Computed values

β-MgAgSb was studied in PET-OMAD-S (machine-learned potential), where its mean atomic volume equals 21.5 Å^3/atom. When MgAgSb (I-4c2) is measured, the volume is 22.27 Å³/atom (diffraction). CdLi2F6 (Fm-3m) was studied in r2SCAN meta-GGA, where its mean atomic volume equals 13.0 Å^3/atom. Within DFT (PBEsol), PtMgP (P-6m2) (with the lattice vectors of MgNiP) is found to have a density of states within about 0.2 eV of the Fermi energy of 0.288 states/eV per atom, an average electron speed at the Fermi level of 9.730 10⁵ m/s, a Drude ħω_p (rms average over x, y and z) of 7.315 eV, an ab-plane unscreened plasma frequency of 8.220 eV, an intraband plasma frequency ωp (E ∥ c) of 5.038 eV and a ⟨ρλ⟩ (orientational average) of 9.795 10⁻¹⁶ Ω m². CuCsF5 (Immm) was studied in PET-MAD-S 1.6 (machine-learned potential), where its B0 equals 27 GPa. Within SevenNet-0 (machine-learned potential), In2ZnO2Se2 (C2) is found to have a B0 of 48 GPa. Within PET-OMat-S (machine-learned potential), Al2NaKSi2 (P4mm) is found to have a C44 of 5.77 GPa, a Poisson's ratio (Voigt–Reuss–Hill average) of 0.317, a polycrystalline longitudinal elastic wave velocity vl of 4.614 km s⁻¹, a shear sound speed (polycrystalline) of 2.389 km s⁻¹ and a ΘD (elastic) of 276.3 K. WV2TiN4 (P3m1) was studied in DFT (PBEsol), where its density of states within about 0.2 eV of the Fermi energy equals 0.319 states/eV per atom, its G_VRH equals 247.3 GPa, its Young's modulus E in the Hill approximation equals 598.9 GPa, its C11 equals 648.4 GPa, its C12 equals 206.7 GPa and its C13 equals 141.7 GPa. Rb2PdF6 (P-3m1) was studied in SevenNet-l3i5 (machine-learned potential), where its C44 equals 5.14 GPa, its Poisson's ratio (Voigt–Reuss–Hill average) equals 0.329, its polycrystalline longitudinal elastic wave velocity vl equals 2.718 km s⁻¹, its shear sound speed (polycrystalline) equals 1.373 km s⁻¹ and its ΘD (elastic) equals 176.6 K.